{"formula": "Cu2MnIn", "sg": "#225", "xc": "phonons alone in PBEsol, with the spins held in order, at 300 K", "mean free path of conduction electrons at 300 K limited by lattice vibrations alone [nm]": 13.4, "phonon contribution to the electrical resistivity at 300 K [uOhm cm]": 9.02}
{"formula": "LaSn", "sg": "#63", "xc": "DFT (r2SCAN)", "net spin moment [Bohr magnetons per atom]": 0.00}
{"formula": "Cs2VOF5", "sg": "I4mm", "xc": "DFT-PBEsol", "volume [Å3/atom]": 19.8}
{"formula": "ScAuGe", "sg": "#186", "xc": "DFT-PBEsol", "ΔEf [eV per atom]": -0.80}
{"formula": "kesterite Cu2ZnGeSe4", "xc": "hybrid DFT (HSE06)", "calculated direct gap Eg^dir [eV]": 1.16, "theoretical density [g/cm³]": 5.45, "energy relative to the most stable decomposition products [meV per atom]": -13, "measured": "band gap 1.38 eV (powder, diffuse reflectance); Cu2ZnGeSe4 (tetragonal): density 5.54 g/cm³ (calculated from lattice parameters)"}
{"formula": "PtGaO2", "sg": "#166", "xc": "r2SCAN+rVV10, from the optical spectrum", "free-carrier plasma energy [eV]": 4.59}
{"formula": "ordered LaAs0.25P0.75", "sg": "#221", "xc": "r2SCAN+rVV10", "net spin moment [Bohr magnetons per atom]": 0.00}
{"formula": "PbF4", "sg": "#139", "xc": "DFT (r2SCAN)", "volume [Å3/atom]": 14.7, "measured": "volume 14.48 Å³/atom (diffraction)"}